* Fe5Pb2Na2O11 [Pm]: a learned potential, which relaxed it where DFT didn't volume V from ML-potential-only geometry optimization 13.35 Å3/atom, formation energy of the structure optimised solely with a machine-learnt potential -1.459 eV atom⁻¹, MLIP E_hull (MLIP-relaxed structure) 181 meV atom⁻¹
* K2FeH5 [C2/m]: r²SCAN theoretical density 2.12 g/cm^3, cohesive energy Ec 2.37 eV atom⁻¹
* Mg4NdTe5 [P-6m2]: r2SCAN+rVV10 (remark: 4f moments left out; the magnetic order is undecided) magnetic moment per atom 0.1 Bohr magnetons per atom
* MoP2O7 [P21]: r²SCAN ΔEf -2.2 eV atom⁻¹
* RbSrBr3 [R3c]: r²SCAN calculated Eg^dir 5.14 eV
* UBr3Cl [Imm2]: r2SCAN+rVV10 (remark: the magnetic order is undecided) site magnetic moment (max.) 1.97 μ_B, saturation magnetic polarisation Js 0.16 T, energy of the lowest non-ferromagnetic order relative to the ferromagnetic state 0.0 meV per magnetic atom
* Rh6RuCr2W [Amm2]: r²SCAN site magnetic moment (max.) 2.62 μ_B, saturation magnetic polarisation Js 0.00 T, abs(P(EF)) 0.0 %, energy of the lowest non-ferromagnetic order relative to the ferromagnetic state -143.9 meV per magnetic atom
* rhombohedral BTO [R3m]: HSE calculated Eg^dir 4.15 eV [expt.: BaTiO3 (P4mm): smallest direct gap = 3.05 eV (298 K, optical absorption)]
* VScBO4 [Pnma]: r²SCAN ΔEf -3.0 eV atom⁻¹
* Li2KBSe3 [P21/m]: GGA-PBE ΔEf -0.9 eV atom⁻¹
* strontium molybdate (SrMoO4) [P-4]: r²SCAN magnetic moment per atom 0.0 Bohr magnetons per atom
* VNbB4 [P6/mmm]: r²SCAN theoretical density 6.09 g/cm^3, formation energy with respect to competing phases 12 meV atom⁻¹, cohesive energy Ec 6.73 eV atom⁻¹, total DOS at the Fermi energy 0.37 per eV per atom
* TiYLiO4 [P4/nmm]: r²SCAN theoretical density 4.31 g/cm^3, cohesive energy Ec 6.43 eV atom⁻¹
* Bi2La3Ca [Immm]: r²SCAN magnetic moment per atom 0.2 Bohr magnetons per atom
* ReNbCl6 [Fm-3m]: r²SCAN site magnetic moment (max.) 1.44 μ_B, saturation magnetic polarisation Js 0.00 T, abs(P(EF)) 100 %
* KCsS3 [Cmc21]: r2SCAN+rVV10 magnetic moment per atom 0.0 Bohr magnetons per atom
* YBiO2I2 [P4mm], gap: HSE06, wavelength: 775, thickness: 500: r2SCAN with independent particles and HSE06's gap, at 775 nm n at 775 nm (for ħω < direct Eg) 2.46, refractive-index anisotropy Δn at 775 nm (when below the direct energy gap) 0.181
* Mg2NiFeO4 [Imma]: r2SCAN+U site magnetic moment (max.) 3.46 μ_B, saturation magnetic polarisation Js 0.92 T, energy of the lowest non-ferromagnetic order relative to the ferromagnetic state 2 meV per magnetic atom
* U9B2N9 [P3m1]: r²SCAN (remark: the magnetic order is undecided) magnetic moment per atom 0.7 Bohr magnetons per atom
* BaZnH4 [F-43m]: AFQMC on cohesion (against r2SCAN) auxiliary-field quantum Monte Carlo correction to the cohesive energy -0.09 eV atom⁻¹
* Cd2EuP2 [P-3m1]: r²SCAN magnetic moment per atom 1.4 Bohr magnetons per atom [expt.: saturation moment per atom = 1.38 μB (trigonal CaAl2Si2-type, 1.8 K, magnetometry)]
* Ni2KS3 [R-3m]: GGA-PBE theoretical density 3.33 g/cm^3, formation energy with respect to competing phases 8 meV atom⁻¹, cohesive energy Ec 3.88 eV atom⁻¹
* TcZrSi [P-62m]: r²SCAN theoretical density 7.51 g/cm^3, cohesive energy Ec 6.49 eV atom⁻¹, total DOS at the Fermi energy 0.296 per eV per atom
* TaZn3 [Pm-3m], no spin: r²SCAN theoretical density 10.66 g/cm^3, cohesive energy Ec 3.20 eV atom⁻¹, total DOS at the Fermi energy 0.29 per eV per atom